NaCuHgHfSSe3 in P1 by DFT-PBEsol → reciprocal of the direction-averaged inverse hole effective mass 1.376 mₑ, Hill shear modulus 9.48 GPa, polycrystalline Young's modulus (Hill) 26.51 GPa, Poisson's ratio (Voigt–Reuss–Hill average) 0.398, longitudinal sound speed in the polycrystalline material 3.076 km s⁻¹
BrCdF5KSb in P1 by SG4 (remark: doubtful) → reciprocal of the direction-averaged inverse hole effective mass 4.012 mₑ
BiCsLi4RbSb in Pmm2 by DFT (LDA) → cell volume per atom 29 Å³/atom
Ga2AlBi3 in Pmm2, on the lattice of Ga2AlSb3 by DFT-HSE06 → DOS within ~0.4 eV of E_F 0.034 states/eV per atom
Al2Ru4TaTi in P4/mmm by DFT-r2SCAN → formation energy -0.8 eV/atom
SbLaO3 in R3m by DFT-r2SCAN → Debye temperature (elastic) 212.5 K
Ca2Ta2O7 in Fd-3m by DFT-PBEsol → cell volume per atom 13 Å³/atom [lab value: volume = 12.67 Å³/atom (diffraction)]
Rb2Te (rubidium telluride) in P4/nmm by DD-r²SCANH → calculated electronic band gap 3.3 eV [lab value: Rb2Te (phase not stated): band gap = 3.3 eV]
CuRuTa2 in Cmmm by SevenNet-0 (machine-learned potential) (remark: doubtful: it relaxed to a cell whose proportions differ from the given one's by over 8%) → formation energy 0.0 eV/atom
Sc4Cu4O4SSe3 in P4mm by DD-RSH-CAM+SOC → calculated electronic band gap 2.7 eV
Cu2Si in P4/nmm by DFT-r2SCAN → formation energy 0.1 eV/atom
L12 NiPt3 in Pm-3m by r²SCAN+SOC (remark: doubtful) → net magnetic moment μ 0.4 μ_B/atom